According to DFT-PBE, orthorhombic MoSr2O5 (space group #63) (treated as non-magnetic) has a calculated band-gap energy of 2.66 eV.

At the r2SCANh level, LiCuBeS2 (space group P3m1) shows a calculated band-gap energy of 2.86 eV.

At the DFT-HSE06 level, tetragonal GeO2 (space group #82) shows a calculated band-gap energy of 5.84 eV. Experiment gives GeO2 (amorphous) an optical gap of 5.63 eV.

At the GW (G₀W₀@r2SCAN) level, stannite CdAg2GeSe4 shows a calculated band-gap energy of 0.74 eV.

At the DFT-HSE06 level, trigonal IrPbLiF6 (space group #149) shows a calculated band-gap energy of 3.81 eV.

At the DFT-r2SCAN level, monoclinic LaI3 (space group #11) shows a calculated band-gap energy of 2.55 eV. In the lab, LaI3 (Cmcm) shows a band gap of 3.3 eV.

At the DFT-HSE06 level, orthorhombic CaKCl3 (space group #62) shows a calculated band-gap energy of 7.09 eV.

At the DFT-HSE06 level, trigonal Hg3AsSe4I (space group #159) shows a calculated band-gap energy of 2.34 eV. In experiments on Hg3AsSe4I (P63mc), the band gap is 2.13 eV (optical absorption).

According to DFT-HSE06, RbPdF3 (space group R-3m) has a calculated band-gap energy of 3.81 eV.

At the DFT-r2SCAN level, orthorhombic CrCuSrF7 (space group #74) shows a calculated band-gap energy of 0.98 eV.

According to DD-r2SCANH with spin-orbit coupling, CsCu3Se2 (space group R-3m) has a calculated band-gap energy of 2.50 eV.

At the DFT-HSE06 level, tetragonal AuCsO (space group #139) shows a calculated band-gap energy of 2.51 eV.

According to DFT-PBE, TiH2(BH4) (space group Pban) has a calculated band-gap energy of 0.00 eV.

According to HSE06 with spin-orbit coupling, SrZr2SnS6 (space group P21/m) has a calculated band-gap energy of 1.60 eV.

According to DFT-HSE06, trigonal CaI2 (space group #164) has a calculated band-gap energy of 4.54 eV. Measurements on it find a band gap of 6.0 eV.

According to r2SCAN+D3, triclinic PH2Cl3 (space group #1) has a calculated band-gap energy of 2.47 eV.

According to DFT-HSE06, orthorhombic LuLiO2 (space group #62) has a calculated band-gap energy of 6.14 eV.

At the DFT-PBE level, ZrH3 (space group Pm-3n) shows a calculated band-gap energy of 0.00 eV.

At the DFT-HSE06 level, monoclinic BiCaKI6 (space group #5) shows a calculated band-gap energy of 3.67 eV.

At the DFT-HSE06 level, rhombohedral VAg3O4 (space group #160) shows a calculated band-gap energy of 1.96 eV.

According to r2SCAN+U, rhombohedral FeCdO3 (space group #167) has a calculated band-gap energy of 0.00 eV.

At the DFT-HSE06 level, orthorhombic Cu2CsBr3 (space group #63) shows a calculated band-gap energy of 3.09 eV. When it is measured, the optical gap is 3.89 eV (powder, photoluminescence excitation peak at room temperature).

According to DFT-HSE06, RbAuS3 (space group C2/m) has a calculated band-gap energy of 2.34 eV.

At the DFT-HSE06 level, monoclinic ordered TiNI0.5Cl0.5 (space group #11) shows a calculated band-gap energy of 0.27 eV.

At the rev-vdW-DF2 level, half-Heusler HfRhSb (space group F-43m) shows a calculated band-gap energy of 1.11 eV.

At the DFT-HSE06 level, MgBe2P2 (space group P-3m1) shows a calculated band-gap energy of 1.30 eV.

At the DFT-HSE06 level, Tl2LuYTe4 (space group I-42m) shows a calculated band-gap energy of 1.57 eV.

According to DFT-r2SCAN, monoclinic TiLu2O5 (space group #11) has a calculated band-gap energy of 3.58 eV.

At the DFT-r2SCAN level, PbReO3 (space group Imma) shows a calculated band-gap energy of 0.85 eV.

According to DFT-r2SCAN, monoclinic AgCs2O (space group #12) has a calculated band-gap energy of 1.39 eV.

According to DFT-HSE06, monoclinic BaF2 (space group #11) has a calculated band-gap energy of 8.14 eV. Experimentally, BaF2 (cubic fluorite, Fm-3m) has a band gap of 11.0 eV.

According to DFT-r2SCAN, trigonal ZnThAs2 (space group #156) has a calculated band-gap energy of 1.21 eV.